DFT results

monoclinic V2O3 | r2SCAN+U | ρ_calc 4.91 g/cm^3 | signed distance to the hull of all other phases (positive above) -47 meV/atom [experimental value: V2O3 (rhombohedral, R-3c): density 4.82 g/cm³]
Zr7N6F2 (P-3m1, #164) | r²SCAN | E_form -2.17 eV/atom
MgZn2O3 (P63mc) | TASK | calculated energy gap 2.84 eV [experimental value: MgZn2O3 (alloy, P63mc): band gap 3.99 eV (film, optical transmission)]
YAP (AlYO3) | r2SCAN, Reuss's bound at 300 K | B_R (300 K, r2SCAN) 201.0 GPa [experimental value: bulk modulus 192 GPa]
Zn2MgN2 (P-3m1, #164) | strained cells' stresses (r2SCAN) | longitudinal elastic constant supplied to AMSET 232 GPa
Ti4MgN5 (I4/m, #87) | r²SCAN | minimum ħω_p over polarizations 4.29 eV | ratio of the second-largest to the largest principal plasma energy 0.67 | solar absorption efficiency of a flat surface 41 % | T_vis (daylight, 10 nm thick film) 75 % | localised surface plasmon Q factor (−ε_1/ε_2) for 633 nm light 1.19 | reflectance R at λ = 633 nm 61 %
BiSbO2S (Cmc21, #36) | r²SCAN | average volume per atom 17.4 Å³/atom
(301)-oriented Sn2GaBr5 surface (I4/mcm, #140) | r2SCAN+rVV10 | surface energy 0.24 J m-2
Al4GeAs2Se (P-42m) | r²SCAN | modulus of elasticity in shear 40.8 GPa | elastic modulus (E) 102 GPa
TaHgO3 (I4122, #98) | r²SCAN | E_form -2.30 eV/atom
Zr4MgLiN6 (Pmmm, #47) | r²SCAN | average volume per atom 11.6 Å³/atom
CdTiSnSe4Br2 (P3m1) | HSE06 | calculated energy gap 0.85 eV
VMg2O3 (C2/m, #12) | r2SCAN+U | total magnetic moment per atom 0.00 μB per atom
BeTe (F-43m, #216), temperature: 300 | Boltzmann equation in PET-MAD, on a structure that the potential relaxed and DFT didn't | relative coherence contribution to the lattice thermal conductivity at 300 K (BTE, machine-learned potential) 0.00 % | four-phonon scattering fraction for heat-carrying phonons at 300 K (BTE, MLIP) 14.0 % | κ-weighted median phonon MFP (MLIP, BTE, 300 K) 169.2 nm | lattice contribution to the a-axis thermal conductivity at 300 K (MLFF + BTE) 74.89 W/m-K | lattice thermal conductivity along the b axis at 300 K from the Boltzmann transport equation with a machine-learning potential 74.89 W/m-K | lattice thermal conductivity κ_L in the c direction at 300 K from the phonon BTE with a machine learning interatomic potential 74.89 W/m-K
GaAuK2 (R3m, #160) | r2SCAN+rVV10 | modulus of elasticity in shear 3 GPa | elastic modulus (E) 8 GPa
SnIrPa (F-43m, #216) | r²SCAN | bulk elastic modulus 148 GPa
MgSiN2 (P41212, #92) | r2SCAN+rVV10 | modulus of elasticity in shear 94 GPa | elastic modulus (E) 240 GPa [experimental value: MgSiN2 (Pna21): shear modulus 113 GPa (powder), Young's modulus 281 GPa (ceramic)]
In2Rh4Ta3Sb3 (P-43m, #215) | r2SCAN+rVV10 | E_form -0.48 eV/atom
wurtzite MgO | TASK | calculated smallest vertical gap minus fundamental gap at the TASK level 0.00 eV
In6Cu3TlSiTe13 (P1, #1) | r2SCAN+rVV10 | signed distance to the hull of all other phases (positive above) 36 meV/atom
InCo2Nb2Sb (P-4m2, #115), temperature: 300 | r2SCAN+rVV10 | κ_ph ∥ c (300 K, BTE, r2SCAN) 18.52 W/m-K
Li3Pd2Be13 (P-6m2), (11-20) surface | r²SCAN | E_vac − E_F 3.77 eV
Mg12LuLiSe13S (P3m1, #156), gap: G0W0, wavelength: 589, thickness: 500 | r2SCAN with independent particles and G0W0's gap | polarization anisotropy of the absorption onset 1.98 eV | abs. coeff. (589 nm) 0.00 per μm | maximum theoretical power conversion efficiency (PCE) of a solar absorber layer 500 nm thick 4.9 % | electronic contribution to the relative permittivity at the independent-particle level 5.26
Rh5Sc4Ca (P4/mmm, #123) | Meep, on r2SCAN | image contrast of the mask's dense lines 91.9 % | best focus (BF) difference between two pitches on the photomask 12.1 nm
IrRuBaB2 (I-4m2, #119) | r2SCAN, with independent particles | extinction coefficient κ of the film at a wavelength of 248 nm 1.52 | film refractive index at 248 nm 2.38
GaAl2P3 (R3m) | r2SCAN+rVV10 | ρ_calc 2.95 g/cm^3 | signed distance to the hull of all other phases (positive above) 5 meV/atom | E_coh 4.18 eV/atom
Ca4ZnSi7 (C2) | r²SCAN | London magnetic penetration depth of the defect-free crystal (r2SCAN plus any SOC correction) 68 nm | clean-limit coherence length (r2SCAN, with any SOC correction) 1815 nm | λ⟨ω²⟩ (r2SCAN, with any SOC correction) 255 meV² | Allen-Dynes logarithmic average frequency ω_ln (r2SCAN, any SOC correction included) 20.4 meV
LiNb13O33 (C2/m) | TASK | calculated smallest vertical gap minus fundamental gap at the TASK level 0.42 eV
SiBCP (P3m1, #156) | HSE06 | calculated smallest valence-to-conduction band separation at the same k-point 3.44 eV | ρ_calc 3.05 g/cm^3
Rb4BeP2 (R-3m) | r2SCAN+rVV10 | bulk elastic modulus 18 GPa
Cs4Zn5BeTe8 (I222) | r²SCAN | average volume per atom 34.5 Å³/atom
Zn4In2As3I5 (Pmm2), carriers: both | HSE06 with spin-orbit coupling where it matters | electron effective mass 0.16 m₀